Computed values

compound  symmetry  system  functional  remark  result  observed
baddeleyite-type NbNO  -  -  SevenNet-l3i5+D3(BJ) (machine-learned potential)  -  cell volume per atom 10.9 Å³ per atom  volume = 10.65 Å³/atom (diffraction)
Pb4Ge5C  R3m  -  PBEsol  -  formation energy per atom 0.62 eV atom⁻¹  -
La2Y2Lu2O9  No. 156  -1.2% [0001] uniaxial strain  MACE-MPA-0 (machine-learned potential)  -  cell volume per atom 14.3 Å³ per atom  -
Cd5HgS3Te3  No. 156  -  Stillinger-Weber (force field)  -  K0 50 GPa  -
Cd2HfTiO6  I4/m  -  PBE  -  theoretical density 7.431 g/cc; mean nearest-neighbour (NN) spacing 2.063 Å; a-axis length 5.566 Å; lattice constant c 7.894 Å; average distance from the Ti site to its 6 nearest neighbors 1.976 Å  -
HfSSe  No. 12  -  PBE+D3(BJ)  without LO-TO splitting  highest phonon wavenumber at q = 0 (without LO–TO splitting) 309 cm⁻¹  -
InB3Sb4  No. 215  -  PET-MAD-S 1.6 (machine-learned potential)  -  cell volume per atom 21.9 Å³ per atom  -
zinc-blende InAs  F-43m  +1.5% biaxial strain in the (110) plane  PBEsol+D3(BJ)-ATM  -  strain energy Es 4.153 meV atom⁻¹; mean biaxial stress (tension positive) 1.627 GPa  -
PtPdSnSi  No. 26  -  LAK  -  theoretical Eg 0.00 eV  -
HfZrTi2O8  C222  +1.5% uniaxial strain along [010]  PET-MAD-S 1.6 (machine-learned potential)  -  cell volume per atom 12.9 Å³ per atom  -
LiCO2  No. 14  -  LAK  doubtful: it includes the strain energy of another functional's geometry  formation energy per atom -1.80 eV atom⁻¹  formation enthalpy = -1375 kJ/mol for Li2C2O4 (powder, 298.15 K, solution calorimetry)
Na4MnTe2Cl2  No. 139  -  SevenNet-l3i5 (machine-learned potential)  not the ground state  minimum optical phonon frequency ω_min at the Γ point (imaginary modes negative) -38.07 cm⁻¹  -
B2 ruthenium aluminide  No. 221  -  PW91  -  density of electronic states g(E) within roughly 0.2 eV on either side of the Fermi level 0.785 states/eV per atom; average vF 5.536 10⁵ m/s  -
InAlO3  No. 221  -  PBEsol  -  density of electronic states g(E) within roughly 0.2 eV on either side of the Fermi level 0.260 states/eV per atom; Voigt–Reuss–Hill shear modulus 89.55 GPa; VRH-averaged elastic modulus E 233.0 GPa; c11 298.4 GPa; c12 143.9 GPa; c44 98.82 GPa  -
mercuric telluride (HgTe)  No. 216  -  PBEsol  -  a-axis length 6.513 Å; theoretical density 7.889 g/cc; mean nearest-neighbour (NN) spacing 2.820 Å  a = 6.46 Å (sphalerite, 298 K), density = 8.17 g/cm³
Sn3Si5  P-43m  at 2 GPa  SevenNet-0 (machine-learned potential)  -  cell volume per atom 24.5 Å³ per atom  -
C54 titanium disilicide  -  -  PBEsol  -  formation energy per atom -0.67 eV atom⁻¹  formation enthalpy = -0.5904 eV/atom (powder, high-temperature calorimetry)
PdCo2Ni  P21/m  +2% biaxial strain in the (100) plane  rSCAN  -  total magnetic moment per atom 1.18 μB per atom  -
NiAs-type MoN  P63/mmc  +2% biaxial strain in the (0001) plane, other dimensions held  PBEsol  -  density of electronic states g(E) within roughly 0.2 eV on either side of the Fermi level 0.486 states/eV per atom; average vF 6.787 10⁵ m/s; mean biaxial stress (tension positive) 15.22 GPa  -
NaLiMn4S8  F-43m  -  PBE  -  total magnetic moment per atom 0.71 μB per atom  -
Au2Ag3In5Sn2  No. 8  under biaxial strain of +2% in the (001) plane, other dimensions fixed  PBEsol  -  density of electronic states g(E) within roughly 0.4 eV on either side of the Fermi level 0.377 states/eV per atom  -
ZrTiCl8  No. 3  -  PBE+D3(BJ)  without LO-TO splitting  highest phonon wavenumber at q = 0 (without LO–TO splitting) 440 cm⁻¹  -
Hf2Te3S3  -  sheet, +3% biaxial strain in its plane  PBE  -  density of electronic states g(E) within roughly 0.2 eV on either side of the Fermi level 0.187 states/eV per atom  -
IrRu2Ni  No. 187  -  WC  -  density of electronic states g(E) within roughly 0.2 eV on either side of the Fermi level 1.112 states/eV per atom; average vF 3.721 10⁵ m/s  -